DFT results

## Heusler AlMnPd2, neutral V_Mn defect, Mn-rich
r2SCAN results
energy of formation: 1.3 eV

## orthorhombic Al2AgY (#63)
r2SCAN results
shear modulus G: 55 GPa
Young's modulus of elasticity: 137 GPa

## tetragonal CoSrSi (#129), spin polarization neglected
r2SCAN results
heat of formation: -0.4 eV atom⁻¹

## monoclinic Ga8Ra8O19 (#12)
HSE06 results
atomic volume: 17 Å3/atom

## tetragonal Co4Fe5 (#139)
r2SCAN results
D_calc: 8.33 g/cm3
formation energy ΔEcp relative to the most competing phases: 53 meV/atom
cohesive energy per atom: 4.85 eV atom⁻¹
electronic DOS g(EF): 0.43 per eV per atom

## tetragonal Tm2Ba3O6 (#139)
r2SCAN results
hydrogenic donor ionization energy ED: 114.6 meV
aB* of a hydrogen-like donor: 3.1 Å
total (electronic + ionic) dielectric constant ε0 for screening of a point charge: 24.5

## Gd4Mo4O11 (Pbam)
r2SCAN results
atomic volume: 13 Å3/atom
measured: volume = 12.93 Å³/atom (293 K, diffraction)

## orthorhombic Al27Cu9SbAs17Se18(0 1 0) (#25)
r2SCAN results
remark: may be polar
surface energy per unit area: 0.7 J/m^2

## tetragonal Al11ZnTi4 (#99)
r2SCAN results
atomic volume: 15 Å3/atom

## triclinic SnTe7S8O32 (#1)
HSE06 results
heat of formation: -1.0 eV atom⁻¹

## orthorhombic Nd3NS3 (#62)
GW (G0W0@r2SCAN) results
remark: 4f levels left out
calculated energy band gap: 2.3 eV

## tetragonal Ni4Fe5(1 0 9) (#139)
r2SCAN results
surface energy per unit area: 2.3 J/m^2

## BiAgCs2Cl6 double perovskite
optB86b-vdW results
atomic volume: 31 Å3/atom
measured: volume = 31.43 Å³/atom (293 K, diffraction)

## orthorhombic Co3Zr2Ge4(0 0 1) (#64)
r2SCAN results
surface energy per unit area: 1.7 J/m^2

## tetragonal AlPd5P(0 0 1) (#123)
r2SCAN results
WF: 5.3 eV

## La2MnSb4 (P-4m2)
r2SCAN+rVV10 results
atomic volume: 29 Å3/atom